First-principles data

mercury monochloride (I4/mmm, no. 139) was studied in MS2, where its volume equals 28.4 Å³ per atom. In experiments on it, the volume is 27.35 Å³/atom (diffraction).
potassium lead chloride (P2_1/c, no. 14) (lattice parameters and atomic positions from r2SCAN+rVV10) was studied in G₀W₀@HSE06 (remark: it relaxed far from the starting structure), where its computed band gap equals 5.81 eV. When it is measured, the band gap is 4.79 eV (monoclinic).
Within optB88-vdW, PdCrO2 (R-3m, no. 166) is found to have an elastic constant C33 of 497 GPa, an elastic constant C44 of 47.6 GPa and an elastic constant C66 of 62.2 GPa.
Within HSE, montebrasite (LiAl(PO4)(OH)) is found to have a lattice constant a of 5.034 Å, a lattice constant b of 5.196 Å, a lattice constant c of 7.055 Å, a cell angle α of 106.56 degrees, a cell angle β of 109.27 degrees and a cell angle γ of 97.90 degrees. In the lab, it shows a = 5.18, b = 7.15, c = 5.04 Å (triclinic montebrasite, structure determination from earlier work, on the paper's own axes).
Within B3LYP, chromium gallium carbide (P6_3/mmc, no. 194) is found to have an energy of formation of 0.04 eV per atom.
RhSb3 (Im-3) was studied in PBE0, where its isotropic shear modulus equals 67.7 GPa, its isotropic Young's modulus equals 167 GPa, its isotropic Poisson's ratio equals 0.233, its elastic constant C11 equals 213 GPa, its elastic constant C12 equals 50.5 GPa and its elastic constant C13 equals 50.5 GPa.
Within PBE0, Na2Ga2GeS6 (Fdd2, no. 43) is found to have a computed band gap of 4.57 eV. When it is measured, the band gap is 3.1 eV (orthorhombic).
B20 cobalt monosilicide was studied in revTPSS, where its elastic constant C33 equals 430 GPa, its elastic constant C44 equals 134 GPa and its elastic constant C66 equals 134 GPa. Experiment gives it a C44 of 115.9 GPa (single crystal, 300 K).
Within PBE+D3, Na2O2 (P-62m) is found to have a volume of 12.2 Å³ per atom. Measurements on Na2O2 (P-62m) find a volume of 12.40 Å³/atom (diffraction).
Within vdW-DF2, iridium disulphide (Pnma, no. 62) is found to have a lattice constant a of 20.809 Å, a lattice constant b of 3.694 Å and a lattice constant c of 5.871 Å. As measured, it has a = 19.791, b = 3.567, c = 5.624 Å (diffraction, on the paper's own axes).
Be2C (Fm-3m) was studied in r2SCAN+D3, where its lattice constant a equals 4.296 Å. In the lab, it shows a = 4.34 Å (CaF2 type).
Within optB88-vdW, Ba2InSbSe5 (Cmc2_1, no. 36) is found to have a volume of 30.5 Å³ per atom. In the lab, Ba2InSbSe5 (Cmc21) shows a volume of 29.56 Å³/atom (153 K, diffraction).
nickel hexathiohypodiphosphate (C2/m, no. 12) was studied in r2SCANh, where its volume equals 19.6 Å³ per atom.
Within r2SCAN+D3, CdCl2-type nickelous chloride (R-3m, no. 166) is found to have a computed least direct gap of 2.53 eV. In experiments on it, the band gap is 4.7 eV.
Within r²SCAN, Ni2MnIn (Fm-3m) is found to have a volume of 13.7 Å³ per atom. When Ni2MnIn (Fm-3m) is measured, the volume is 13.96 Å³/atom (diffraction).
Within rev-vdW-DF2, CsCl-type LaAg (Pm-3m) is found to have an isotropic shear modulus of 15.5 GPa, an isotropic Young's modulus of 42.4 GPa, an isotropic Poisson's ratio of 0.373, an elastic constant C11 of 67.1 GPa, an elastic constant C12 of 50.3 GPa and an elastic constant C13 of 50.3 GPa. Measurements on LaAg (Pm-3m) find a C11 of 60.3 GPa (270 K, elastic constant measurement) and a C12 of 43.2 GPa (270 K, elastic constant measurement).
NaVSi2O6 pyroxene was studied in RPBE, where its spin moment of V equals 1.49 μB.
dilead trioxide (P2_1/c, no. 14) was studied in optB88-vdW, where its lattice constant a equals 7.648 Å, its lattice constant b equals 5.745 Å, its lattice constant c equals 7.889 Å and its cell angle β equals 112.88 degrees.
A15 trichromium silicide was studied in optB88-vdW, where its isotropic shear modulus equals 148 GPa, its isotropic Young's modulus equals 369 GPa, its isotropic Poisson's ratio equals 0.250, its elastic constant C11 equals 472 GPa, its elastic constant C12 equals 133 GPa and its elastic constant C13 equals 133 GPa. When Cr3Si (Pm-3n) is measured, the shear modulus is 137 GPa, the Young's modulus is 342 GPa (single crystal, Voigt-Reuss mean of ultrasonic elastic constants), the Poisson's ratio is 0.286, the C11 is 415.5 GPa (single crystal, ultrasonic wave speeds) and the C12 is 98.7 GPa.
Within rVV10, full-Heusler Pd2MnSn is found to have an energy of formation of -0.31 eV per atom.
Within HSEsol, La2MgTiO6 (P21/c) (remark: of the electrons alone, at long wavelengths) is found to have a refractive index of 2.12 and a birefringence of 0.0312.
Within GGA-PBE, marcasite-type FeSe2 (Pnnm) is found to have a bulk modulus of 119 GPa. When it is measured, the bulk modulus is 121.6 GPa (marcasite-type orthorhombic, single crystal, 300 K, single-crystal X-ray microdiffraction in diamond anvil cell).
Within rVV10, CuAu-type NbIr is found to have an elastic constant C33 of 417 GPa, an elastic constant C44 of 129 GPa and an elastic constant C66 of 47.0 GPa.
K3YF6 (P21/c) was studied in r2SCAN+rVV10 (remark: without LO-TO splitting), where its top optical phonon equals 470 cm⁻¹.
Nb (Im-3m) was studied in r2SCAN+rVV10, where its lattice constant a equals 3.293 Å. In experiments on it, a = 3.301 Å (bcc, 298 K).
NaIn(TeO3)2 (Pbca) was studied in vdW-DF-cx, where its lattice constant a equals 8.072 Å, its lattice constant b equals 13.614 Å and its lattice constant c equals 10.805 Å. As measured, NaIn(TeO3)2 (Pbca) has a = 8.265, b = 13.568, c = 10.673 Å (298 K, diffraction, on the paper's own axes).
β-iron monoboride (Pnma, no. 62) was studied in r2SCAN+D4, where its elastic constant C33 equals 474 GPa, its elastic constant C44 equals 197 GPa and its elastic constant C66 equals 202 GPa.
Be4B (P4/nmm) was studied in vdW-DF3-opt2, where its bulk modulus equals 141 GPa. Experiment gives it a bulk modulus of 132 GPa (ceramic, contains BeO and BeB2 impurities and some porosity).
avicennite (dithallium trioxide) was studied in rVV10, where its energy of formation equals -0.79 eV per atom. Experiment gives it a formation enthalpy of -394.6 kJ/mol, or -0.818 eV/atom (298.15 K).
Within GGA-PBEsol, PdSe (P42/mbc) is found to have a volume of 19.6 Å³ per atom. Measurements on it find a volume of 19.50 Å³/atom (153 K, diffraction).
In4(P2S6)3 (P2_1/c, no. 14) (lattice parameters and atomic positions from r2SCAN+rVV10) was studied in r2SCAN with spin-orbit coupling, where its computed band gap equals 1.96 eV.
Within LDA, cotunnite-type SrH2 (Pnma) is found to have an energy of formation of -0.71 eV per atom. When it is measured, the formation enthalpy is -180.3 kJ/mol (298 K).